DFT results

rhombohedral AgBiP2Se6 (R-3) by DFT (PBE) -> volume 29.8 Å^3/atom; vs experiment: volume = 25.30 Å³/atom (293 K, diffraction)
orthorhombic EuF3 by hybrid DFT (HSE06) -> volume 12.8 Å^3/atom; vs experiment: volume = 12.74 Å³/atom (diffraction)
rhombohedral LiNO3 (R-3c) by r²SCAN+D4 -> volume 9.3 Å^3/atom
KDP-type AsH6NO4 by BLYP -> ΔE_f -0.80 eV per atom; vs experiment: formation enthalpy = -1052 kJ/mol (298 K)
monoclinic Ba2O18Te3V4 (C2/c) by DFT (PBE) (remark: it relaxed far from the starting structure) -> volume 16.3 Å^3/atom; vs experiment: volume = 15.09 Å³/atom (293 K, diffraction)
cubic ClNaO3 (P213) by PBE+D3 -> volume 14.3 Å^3/atom; vs experiment: volume = 14.05 Å³/atom (diffraction)
rhombohedral Be2O4Si (R-3) by DFT (LDA) -> bulk modulus K 194 GPa; vs experiment: bulk modulus = 212.8 GPa (isotropic average of measured elastic constants)
orthorhombic GeS, after r2SCAN+rVV10 structural relaxation by AFQMC -> cohesive energy 3.78 eV per atom; vs experiment: cohesive energy = 715 kJ/mol (heats of formation)
CuFeS2 (I-42d) by hybrid DFT (HSE06) (remark: the highest polar mode's) -> TO phonon wavenumber at the Brillouin zone centre 357 cm⁻¹
α-IrNa2O3 by vdW-DF-cx -> magnetic moment 0.17 Bohr magnetons per atom
orthorhombic B6Na3O13V (P212121) by r²SCAN+D4 -> volume 10.4 Å^3/atom; vs experiment: volume = 10.77 Å³/atom (273 K, diffraction)
chalcopyrite AgGaSe2 by vdW-DF-cx -> a-axis lattice constant 5.961 angstrom, c-axis lattice parameter 11.094 angstrom; vs experiment: a = 5.991, c = 10.885 Å (chalcopyrite, 301 K, X-ray powder diffraction)